Calculated properties

LiCa3MgB3N6 (R-3m), C-on-N substitution, 1 out of 12; PBE0 (remark: doubtful); calculated widest gap in the density of states around E_F: 1.999 eV
α-Ga4GeO8; PBE0@PBE; calculated widest gap in the density of states around E_F: 4.838 eV; calculated E_gap (HOMO-LUMO): 4.838 eV
Cd6Se5Te (R3), In-on-Cd substitution (site 3 of 4), 1 out of 12; DFT-LDA; calculated widest gap in the density of states around E_F: 0.240 eV; calculated E_gap (HOMO-LUMO): 0.000 eV
ordered In0.5Ga1.5O3 (Cm), neutral O vacancy (site 3 of 6), 30-atom supercell; PBE0@PBE; calculated widest gap in the density of states around E_F: 3.091 eV; calculated E_gap (HOMO-LUMO): 3.091 eV; vs measured: In0.5Ga1.5O3 (alloy, monoclinic beta-Ga2O3 type (dominant), C2/m): band gap 4.55 eV (film)
ordered MoS0.5Se1.5 (P3m1), neutral S vacancy, 24-atom supercell; HSE06@PBE; calculated widest gap in the density of states around E_F: 0.500 eV; calculated E_gap (HOMO-LUMO): 0.500 eV
Al2O3 (R-3), Cl-on-O substitution, 1 out of 24; DFT (PBE); calculated widest gap in the density of states around E_F: 5.205 eV; calculated E_gap (HOMO-LUMO): 0.000 eV; vs measured: undoped Al2O3 (α (corundum), R-3c): band gap 9.0 eV (approximate value)
ordered Ga0.75Al0.25As (Amm2); hybrid DFT (HSE06); calculated widest gap in the density of states around E_F: 1.517 eV; calculated E_gap (HOMO-LUMO): 1.517 eV; vs measured: Ga0.75Al0.25As (alloy, F-43m): band gap 1.81 eV (film, 300 K, direct, reflectivity)
ScCu2InO4 (P-3m1), Sn-on-In substitution, -1% biaxial strain in the (0001) plane, 1/4 doping; DFT (PBEsol); calculated widest gap in the density of states around E_F: 0.262 eV; calculated E_gap (HOMO-LUMO): 0.000 eV
ordered W0.75Mo0.25O3 (P4); DFT (PBE); calculated widest gap in the density of states around E_F: 0.621 eV; calculated E_gap (HOMO-LUMO): 0.621 eV
Pb4SSe3 (P4/mmm); vdW-DF-C09; calculated widest gap in the density of states around E_F: 0.347 eV; calculated E_gap (HOMO-LUMO): 0.347 eV
diamond cubic Si (Fd-3m), P substituting for Si, 1 in 32; DFT-LDA; calculated widest gap in the density of states around E_F: 0.469 eV; calculated E_gap (HOMO-LUMO): 0.000 eV; vs measured: undoped Si (diamond cubic, Fd-3m): band gap 1.1 eV
ordered Sc0.5Al0.5N (C2/m), neutral Sc vacancy, biaxial ε_∥ = +1% in (11-20) ({110} in cubic indices), 36 atoms/cell; DFT (PBE); calculated widest gap in the density of states around E_F: 1.120 eV; calculated E_gap (HOMO-LUMO): 0.000 eV
ordered Mg0.5Zn0.5O (Cm), Fe-on-Zn substitution (site 2 of 4), Fe doping level: 12.5%; DFT (PBEsol) (remark: doubtful: the moment doesn't fit the electron count, so bands are partly filled on this k-mesh); calculated widest gap in the density of states around E_F: 0.953 eV; calculated E_gap (HOMO-LUMO): 0.000 eV; vs measured: Mg0.5Zn0.5O (alloy): band gap 4.5 eV (film, metastable solid solution)
α-quartz GeO2 (P3121), N substituting for O, 16.7% N; r²SCAN+D3(BJ) (remark: doubtful); calculated widest gap in the density of states around E_F: 1.763 eV; vs measured: undoped GeO2 (hexagonal, quartz type, P3121): band gap 6.6 eV
WMoS4 (P-6m2), neutral Cu interstitial, under +3% of biaxial strain in the (0001) plane, 24-atom cell; PBE+D3(BJ); calculated widest gap in the density of states around E_F: 0.324 eV; calculated E_gap (HOMO-LUMO): 0.000 eV; vs measured: undoped WMoS4 (alloy, P63/mmc): band gap 1.4 eV (photoluminescence at ambient conditions)
Zr2S3Se (P3m1), As substituting for S (site 1 of 3), 8.33% As; hybrid DFT (HSE06) (remark: doubtful: a missing or small moment may come from starting with too little spin, or none); calculated widest gap in the density of states around E_F: 0.609 eV; calculated E_gap (HOMO-LUMO): 0.000 eV; net magnetic moment of the simulation cell (spin only): 0.000 μB; maximum site-projected spin moment: 0.000 μB
ordered Ge0.5Sn1.5SiN4 (C2); hybrid DFT (HSE06); calculated widest gap in the density of states around E_F: 2.413 eV; calculated E_gap (HOMO-LUMO): 2.413 eV
SnSc2Te4 (R-3m), neutral Sn vacancy, 28-atom supercell; DFT-LDA (remark: doubtful); calculated widest gap in the density of states around E_F: 0.509 eV
YScIn2N4 (R-3m), Ga-on-Sc substitution, 1 out of 4; DFT (PBEsol); calculated widest gap in the density of states around E_F: 0.481 eV; calculated E_gap (HOMO-LUMO): 0.481 eV
ordered Sn0.0625Ge0.1875Si0.75 (P1), neutral antisite Ge on the Si sublattice (site 5 of 12), 32-atom supercell; HSE06@PBE; calculated widest gap in the density of states around E_F: 0.850 eV; calculated E_gap (HOMO-LUMO): 0.850 eV
MgZnAl4O8 (F-43m), neutral Al vacancy, 28-atom cell; PBE+D3(BJ); calculated widest gap in the density of states around E_F: 3.591 eV; calculated E_gap (HOMO-LUMO): 0.000 eV
ordered Ge0.5Si2.5N4 (Pm), neutral Si vacancy (site 2 of 5), 28-atom supercell; DFT (r2SCAN) (remark: doubtful); calculated widest gap in the density of states around E_F: 2.968 eV
InGaO3 (R-3), neutral In-on-Ga antisite, 40-atom cell; HSE06@PBE; calculated widest gap in the density of states around E_F: 3.049 eV; calculated E_gap (HOMO-LUMO): 3.049 eV; vs measured: undoped InGaO3 (β-Ga2O3 type, C2/m): band gap 3.3 eV (approximate)
ordered Ga0.5Al0.5N (Pmc21), B-on-Ga substitution, 1 out of 8; HSE06@PBE; calculated widest gap in the density of states around E_F: 4.308 eV; calculated E_gap (HOMO-LUMO): 4.308 eV
ordered SnGe0.5Si1.5N4 (Pm), C-on-N substitution (site 6 of 8), C doping level: 6.25%; PBE0@PBE (remark: doubtful); calculated widest gap in the density of states around E_F: 2.812 eV
Sn2GeSe6, sheet; HSEsol; calculated widest gap in the density of states around E_F: 1.064 eV; calculated E_gap (HOMO-LUMO): 1.064 eV
TiBr4 (C2/c), S-on-Br substitution (1-fold site), S doping level: 12.5%; hybrid DFT (HSE06) (remark: doubtful); calculated widest gap in the density of states around E_F: 1.072 eV
ordered Hf0.5Zr0.5O2 (Cmmm), Ga-on-Zr substitution, Ga doping level: 12.5%; DFT (PBEsol); calculated widest gap in the density of states around E_F: 3.382 eV; calculated E_gap (HOMO-LUMO): 0.000 eV
SiC (Cm), Al-on-Si substitution (site 6 of 6), 1 out of 12; DFT (r2SCAN) (remark: doubtful: the moment doesn't fit the electron count, so bands are partly filled on this k-mesh); calculated widest gap in the density of states around E_F: 0.681 eV; calculated E_gap (HOMO-LUMO): 0.000 eV; vs measured: undoped SiC (3C): band gap 2.3 eV (indirect; same value listed for 0 K and room temperature)
Li2HfF6 (P-31m); DFT-LDA; calculated widest gap in the density of states around E_F: 7.407 eV; calculated E_gap (HOMO-LUMO): 7.407 eV
ordered In1.5Al0.5O3 (R3), neutral In vacancy (site 1 of 3), 40-atom supercell; DFT (PBEsol); calculated widest gap in the density of states around E_F: 1.740 eV; calculated E_gap (HOMO-LUMO): 0.000 eV
Pb2SSe (P4/nmm); PW91; calculated widest gap in the density of states around E_F: 0.328 eV; calculated E_gap (HOMO-LUMO): 0.328 eV; vs measured: PbS0.5Se0.5 (alloy, Fm-3m): band gap 0.33 eV (300 K)